Calculated properties

GGA-PBEsol gives orthorhombic LiAgS [Cmme] a cell volume per atom of 17.5 Å^3/atom. r²SCAN predicts that monoclinic KLi2NbO4 [P21/m] has a cell volume per atom of 14.9 Å^3/atom. r²SCAN gives tetragonal Cu3Be2Zn [P4/mmm] a cell volume per atom of 10.5 Å^3/atom. r²SCAN+U gives monoclinic Na2Li3Mn3O8 [P2/m] a cell volume per atom of 10.1 Å^3/atom. GGA-PBE predicts that monoclinic CaMoF5 [C2/c] has a cell volume per atom of 16.2 Å^3/atom. GGA-PBE predicts that cubic Ru2TiGe [Fm-3m] has a cell volume per atom of 14.1 Å^3/atom. r²SCANh gives cubic CsAlTiO4 [F-43m] a cell volume per atom of 19.6 Å^3/atom. r²SCAN+rVV10 predicts that orthorhombic B3O4F [Cmc21] has a cell volume per atom of 11.7 Å^3/atom. r²SCAN predicts that tetragonal SrYNiCoO5 [P4mm] has a cell volume per atom of 12.0 Å^3/atom. GGA-PBE predicts that tetragonal AgBSe2 [I-42d] has a cell volume per atom of 19.5 Å^3/atom. When BaAu2 (P6/mmm) is measured, the volume is 27.44 Å³/atom (diffraction). GGA-PBE predicts that orthorhombic BaAu2 [Pnma] has a cell volume per atom of 31.6 Å^3/atom. r²SCAN predicts that CsNiO2 [Cmcm] has a cell volume per atom of 21.1 Å^3/atom. In experiments on MnFe2O4 (Fd-3m), the volume is 10.96 Å³/atom (diffraction). r²SCAN+U gives monoclinic MnFe2O4 [Cm] a cell volume per atom of 11.0 Å^3/atom. r²SCAN+rVV10 gives RaCdBr4 [I41/a] a cell volume per atom of 35.7 Å^3/atom. r²SCAN gives monoclinic Lu2BeO4 [P21/m] a cell volume per atom of 12.3 Å^3/atom. GGA-PBE predicts that hexagonal V2Pt [P63/mmc] has a cell volume per atom of 14.5 Å^3/atom. r²SCAN gives tetragonal Ti4RuB2As [I4/mcm] a cell volume per atom of 12.8 Å^3/atom. As measured, CoS (P63/mmc) has a volume of 12.66 Å³/atom (diffraction). r²SCANh gives CoS [F-43m] a cell volume per atom of 18.7 Å^3/atom. r²SCAN+U predicts that monoclinic K3U4O12 [C2/m] has a cell volume per atom of 19.0 Å^3/atom. r²SCAN gives MgZrN2 [R-3m] a cell volume per atom of 11.5 Å^3/atom. r²SCAN gives monoclinic Rb3TlY2O6 [C2/m] a cell volume per atom of 17.0 Å^3/atom. r²SCAN predicts that cubic SrSi2S5 [Fd-3m] has a cell volume per atom of 23.9 Å^3/atom. r²SCAN predicts that tetragonal Cu2ZnSi [I4/mmm] (spin polarisation off) has a cell volume per atom of 12.4 Å^3/atom. r²SCAN predicts that orthorhombic KWSbO6 [Ima2] has a cell volume per atom of 15.2 Å^3/atom.